| Formula | Space group | Case | Theory | Remark | Result | lab value |
|---|---|---|---|---|---|---|
| RbBr | Pm-3m | - | LDA | - | a-axis lattice constant 3.967 Å; mass per unit volume 4.398 g/cm^3; average nearest-neighbor distance ⟨d_NN⟩ 3.436 Å; minimum first-shell coordination distance d_min of Rb 3.436 Å; distance from Rb to its farthest first-shell neighbor 3.436 Å | RbBr (face-centred cubic, Fm-3m): density 3.35 g/cm³ |
| LaYPt4Ga4 | P4mm | at 12 GPa | r2SCAN | doubtful | density of states at the Fermi energy 0.510 states/eV per atom | - |
| Ga3P2As | Cc | -1% biaxial strain in the (001) plane | GFN1-xTB (tight binding) | - | ΔE vs. the undeformed cell 2.052 meV/atom; average in-plane normal stress (+ tensile, − compressive) -1.461 GPa | - |
| Mo4S5Se3 | P3m1 | - | HSE06@PBE | - | computed band gap 1.05 eV | - |
| CuBiO2 | P3m1 | at 8 GPa | PBE | - | effective mass of electrons 0.54 m_e | - |
| lead fluoride | Fm-3m | -1.2% biaxial strain in the (001) plane | vdW-DF | - | computed smallest direct gap 4.594 eV | unstrained PbF2 (CaF2 type, Fm-3m): band gap 5.0 eV (approximate) |
| scandium tantalate | Pbcn | - | MACE-MPA-0 (machine-learned potential) | - | formation enthalpy -3.29 eV atom⁻¹ | - |
| gallium antimonide-I | - | -4.5% biaxial strain in the (111) plane, other dimensions held | CHGNet 0.3.0+D3(BJ) (machine-learned potential) | - | lowest ω_opt(Γ) (< 0 if imaginary) 159.8 cm⁻¹ | - |
| GeIn4O8 | C2/m | - | SevenNet-l3i5+D3(BJ) (machine-learned potential) | without LO-TO splitting | top zone-centre optical mode 691 cm⁻¹ | - |
| AuCl2Li | R-3m | - | PBE | - | lowest ω_opt(Γ) (< 0 if imaginary) -90.88 cm⁻¹; average high-frequency dielectric constant 4.587; mean long-wavelength refractive index 2.142 | - |
| rutile (titanium dioxide) | - | -1% biaxial strain in the (001) plane | r2SCAN | - | ΔE vs. the undeformed cell 2.544 meV/atom; average in-plane normal stress (+ tensile, − compressive) -3.985 GPa | - |
| TiCoCu | Imma | - | PET-OMat-S (machine-learned potential) | - | volume 12.9 Å³/atom | - |
| HfWO4 | Pc | +0.8% biaxial strain in the (010) plane | PBE | - | volume 11.2 Å³/atom | - |
| BrIO2Sb2 | P4mm | - | PBE+D3(BJ) | - | formation enthalpy -1.13 eV atom⁻¹ | - |
| NaGaP2S7 | C2 | - | PBE | - | mass per unit volume 2.249 g/cm^3; average nearest-neighbor distance ⟨d_NN⟩ 2.177 Å; a-axis lattice constant 8.702 Å; unit-cell parameter b 9.856 Å; lattice constant c 6.713 Å; conventional unit cell angle β 103.5 ° | - |
| potassium aurate | P-3m1 | - | MACE-MPA-0 (machine-learned potential) | - | volume 15.7 Å³/atom | KAuO2 (Pmmm): volume 15.75 Å³/atom (diffraction) |
| InGa2P3 | I-4m2 | - | r2SCAN+D3(BJ) | - | harmonic average of the effective mass of holes over crystal directions 0.218 m_e | - |
| cesium auride | Pm-3m | - | LDA | doubtful | ε_s 9.9 | - |
| rock salt calcium selenide | - | - | PBE | - | average high-frequency dielectric constant 5.619; mean long-wavelength refractive index 2.370; linear birefringence (e-ray index minus o-ray index) 0.000 | electronic permittivity 5.1 (rock-salt), refractive index 2.274 (B1, at 589 nm) |
| BeSeTeZn | P3m1 | - | r2SCAN | - | formation enthalpy -0.67 eV atom⁻¹ | - |
| alpha-Si3N4 | P31c | +0.5% biaxial strain in the (11-20) plane | GFN1-xTB (tight binding) | - | ΔE vs. the undeformed cell 0.647 meV/atom; average in-plane normal stress (+ tensile, − compressive) 1.757 GPa | - |
| C2NbPTa2 | Pm | - | r2SCAN | - | computed band gap 0.00 eV | - |
| Al6WZr | C2/m | +2% biaxial strain in the (001) plane, other dimensions held | PBEsol | - | N(E) within ~0.2 eV of E_F 0.365 states/eV per atom; ΔE vs. the undeformed cell 11.54 meV/atom; average in-plane normal stress (+ tensile, − compressive) 5.456 GPa | - |
| Ni2GeSi | Pmc21 | +2% uniaxial strain along [001] | PBE | - | volume 13.1 Å³/atom | - |